| compound | symmetry | case | method | result | observed |
|---|---|---|---|---|---|
| Ca2GePd4Si2Sn | No. 99 | 2/2 superlattice | rMS-RPBEl | DOS near EF (about ±0.4 eV) 0.487 states/eV per atom | - |
| ClIn | No. 225 | - | DFT (LDA) | atomic volume 28.9 A^3/atom | ClIn (P213): volume = 29.56 Å³/atom (diffraction) |